{"compound": "Cu2ZnSiS4", "space_group": "Pmn21", "measured": "smallest direct gap = 3.48 eV (wurtz-stannite, single crystal, E parallel to c, extrapolated to 0 K, piezoreflectance)", "method": "HSE06", "calculated smallest valence-to-conduction band separation at the same k-point [eV]": 2.72}
{"compound": "Hg2CdSe3", "space_group": "Imm2, no. 44", "method": "HSE06", "calculated smallest valence-to-conduction band separation at the same k-point [eV]": 0.37}
{"compound": "Y6WO12", "space_group": "R-3, no. 148", "method": "HSE06", "calculated smallest valence-to-conduction band separation at the same k-point [eV]": 4.63, "calculated SOC-corrected band gap [eV]": 4.47}
{"compound": "Sr3DyRhO6", "space_group": "R-3c, no. 167", "method": "HSE06", "remark": "4f levels left out", "calculated smallest valence-to-conduction band separation at the same k-point [eV]": 4.17}
{"compound": "K2TiSi3O9", "space_group": "R3, no. 146", "method": "HSE06", "calculated smallest valence-to-conduction band separation at the same k-point [eV]": 5.39}
{"compound": "ZnInAsTe", "space_group": "Pmn21, no. 31", "method": "HSE06", "calculated smallest valence-to-conduction band separation at the same k-point [eV]": 1.24, "calculated SOC-corrected band gap [eV]": 1.03}
{"compound": "SbSeS5", "space_group": "P1, no. 1", "method": "HSE06", "calculated smallest valence-to-conduction band separation at the same k-point [eV]": 2.41}
{"compound": "CaMg2P2", "space_group": "P-3m1, no. 164", "method": "HSE06", "calculated smallest valence-to-conduction band separation at the same k-point [eV]": 3.20}
{"compound": "beta-germanium disulphide", "space_group": "P21/c, no. 14", "method": "HSE06", "calculated smallest valence-to-conduction band separation at the same k-point [eV]": 3.47}
{"compound": "LiTlZnSe2", "space_group": "P3m1", "method": "r2SCAN", "calculated smallest valence-to-conduction band separation at the same k-point [eV]": 1.25}
{"compound": "Cu3AsS4", "space_group": "Pmn21, no. 31", "measured": "smallest direct gap = 1.44 eV (optical and photocurrent spectra), band gap = 1.24 eV, density = 4.5 g/cm³ (enargite, specific gravity)", "method": "HSE06", "calculated smallest valence-to-conduction band separation at the same k-point [eV]": 1.29, "calculated SOC-corrected band gap [eV]": 1.29, "density [g/cm^3]": 4.43, "signed distance to the hull of all other phases (positive above) [meV atom⁻¹]": -34}
{"compound": "K2MgTe2", "space_group": "Ibam, no. 72", "method": "HSE06", "calculated smallest valence-to-conduction band separation at the same k-point [eV]": 3.41}
{"compound": "InPO4·H2O", "space_group": "P-1", "method": "HSE06", "calculated smallest valence-to-conduction band separation at the same k-point [eV]": 5.70}
{"compound": "YScV2O8", "space_group": "I-4m2, no. 119", "method": "HSE06", "calculated smallest valence-to-conduction band separation at the same k-point [eV]": 4.31}
{"compound": "rock-salt lead monotelluride", "space_group": "Fm-3m, no. 225", "measured": "smallest direct gap = 0.32 eV (rocksalt, 300 K, direct), density = 8.2 g/cm³ (altaite, specific gravity)", "method": "HSE06+D3", "calculated smallest valence-to-conduction band separation at the same k-point [eV]": 1.02, "density [g/cm^3]": 8.53, "signed distance to the hull of all other phases (positive above) [meV atom⁻¹]": -241}
{"compound": "Gd6WO12", "space_group": "R-3", "method": "HSE06", "calculated smallest valence-to-conduction band separation at the same k-point [eV]": 4.45, "calculated SOC-corrected band gap [eV]": 4.27}
{"compound": "YAuO2", "space_group": "P63/mmc, no. 194", "method": "HSE06", "calculated smallest valence-to-conduction band separation at the same k-point [eV]": 3.65}
{"compound": "CaGe4O9", "space_group": "C2, no. 5", "method": "HSE06", "calculated smallest valence-to-conduction band separation at the same k-point [eV]": 5.10, "calculated SOC-corrected band gap [eV]": 5.10}
{"compound": "NiWO4", "space_group": "P2/c", "measured": "band gap = 2.97 eV (wolframite); NiWO4 (P2/c): smallest direct gap = 3.0 eV (nanostructure, UV-Vis-NIR absorbance)", "method": "r²SCANh", "calculated smallest valence-to-conduction band separation at the same k-point [eV]": 3.68, "calculated SOC-corrected band gap [eV]": 3.55, "density [g/cm^3]": 8.02, "signed distance to the hull of all other phases (positive above) [meV atom⁻¹]": -66}
{"compound": "AgCdAlTe3", "space_group": "C222", "method": "r²SCANh", "calculated smallest valence-to-conduction band separation at the same k-point [eV]": 1.73, "calculated SOC-corrected band gap [eV]": 1.53, "density [g/cm^3]": 5.44, "signed distance to the hull of all other phases (positive above) [meV atom⁻¹]": 16}
{"compound": "Mg2ZnSe2S", "space_group": "Cmc21", "method": "HSE06", "calculated smallest valence-to-conduction band separation at the same k-point [eV]": 3.58}
{"compound": "Cd2Zn2Te3Se", "space_group": "C2, no. 5", "method": "HSEsol", "calculated smallest valence-to-conduction band separation at the same k-point [eV]": 1.69, "calculated SOC-corrected band gap [eV]": 1.44, "density [g/cm^3]": 5.81, "signed distance to the hull of all other phases (positive above) [meV atom⁻¹]": 25}
{"compound": "Cd2SeS", "space_group": "R3m", "method": "HSE06+D3", "calculated smallest valence-to-conduction band separation at the same k-point [eV]": 1.71, "density [g/cm^3]": 5.35, "signed distance to the hull of all other phases (positive above) [meV atom⁻¹]": 9}
{"compound": "NdTeF", "space_group": "P4/nmm, no. 129", "method": "HSE06", "remark": "4f levels left out", "calculated smallest valence-to-conduction band separation at the same k-point [eV]": 1.09}
{"compound": "PbNb8O14", "space_group": "Pbam", "method": "HSE06", "calculated smallest valence-to-conduction band separation at the same k-point [eV]": 0.85}
{"compound": "orthorhombic strontium bismuth niobium oxide", "measured": "band gap = 3.43 eV (orthorhombic)", "method": "HSE06", "calculated smallest valence-to-conduction band separation at the same k-point [eV]": 3.59}
{"compound": "hexagonal lanthanum sesquioxide", "space_group": "P-3m1, no. 164", "measured": "La2O3 (C-form, Ia-3): optical gap = 5.6 eV (film, onset of strong absorption, UV absorption edge)", "method": "HSE06", "calculated smallest valence-to-conduction band separation at the same k-point [eV]": 5.42}
{"compound": "SbAsTe3", "space_group": "C2/m, no. 12", "method": "HSE06", "calculated smallest valence-to-conduction band separation at the same k-point [eV]": 1.03}
{"compound": "MnIrCl6", "space_group": "C2, no. 5", "method": "HSE06", "calculated smallest valence-to-conduction band separation at the same k-point [eV]": 0.59}
{"compound": "Be2SnGeSb4", "space_group": "I-4", "method": "HSE06", "calculated smallest valence-to-conduction band separation at the same k-point [eV]": 0.81}
{"compound": "GeCl4", "space_group": "P21/c", "method": "HSE06", "calculated smallest valence-to-conduction band separation at the same k-point [eV]": 5.67, "calculated SOC-corrected band gap [eV]": 5.62}
{"compound": "Cu3Mg(OH)6Cl2", "space_group": "R-3m", "method": "r²SCAN+U", "calculated smallest valence-to-conduction band separation at the same k-point [eV]": 2.25}